DFT results

## Zr6ZnBi2 (P-62m)
anisotropic Eliashberg theory in PBEsol results
superconducting critical temperature Tc (anisotropic Migdal–Eliashberg): 0.0 K

## AgIn5Te8 (#111)
r²SCAN+rVV10 results
κph,a (300 K, r2SCAN BTE): 2.20 W m-1 K-1
BTE-calculated b-direction phonon thermal conductivity κph at room temperature in r2SCAN: 2.20 W m-1 K-1
lattice thermal conductivity along [001] at room temperature obtained by solving the BTE with r2SCAN force constants: 1.06 W m-1 K-1
mean free path above which phonons carry half of the heat at room temperature (Boltzmann transport, r²SCAN): 32.2 nm
directionally averaged lattice thermal conductivity κl at room temperature for a monoisotopic composition (Peierls–Boltzmann equation, r2SCAN): 1.83 W m-1 K-1
four-phonon contribution to the total scattering rate of heat-carrying phonons at room temperature (BTE, r2SCAN): 17.2 %
expt.: thermal conductivity = 1.08 W/(m K) (polycrystal, 295 K, laser flash)